Within HSE06, InSeO3F (space group P21/m) is found to have a volume of 15.1 Å³/atom.

Within bond-order (force field), CdSe (space group R3m) is found to have a volume of 27.6 Å³/atom. In experiments on CdSe (P63mc), the volume is 28.05 Å³/atom (diffraction).

Within PBEsol, La₂SeSPo (space group Cm) is found to have a volume of 31.2 Å³/atom.

Ti₂MoRu₉ (space group P3̄m1) was studied in PET-MAD-S 1.6 (machine-learned potential), where its volume equals 14.0 Å³/atom.

Within r²SCAN-L, In₃Ga₃P₄As₂ (space group P3m1) is found to have a volume of 23.9 Å³/atom.

Within PET-OMAD-S (machine-learned potential), In4GaSb5 (space group Imm2) (-2.4% biaxial strain in the (001) plane) is found to have a volume of 32.6 Å³/atom.

Within HSE06, ordered Sn₀.₅Ge₀.₅Se₂ (space group C2) (under uniaxial strain of -3% in the [100] direction) is found to have a volume of 30.5 Å³/atom.

Within PBEsol+D3(BJ), Mg2Zn2S3Te (space group R3m) (+0.75% biaxial strain in the (0001) plane) is found to have a volume of 22.5 Å³/atom.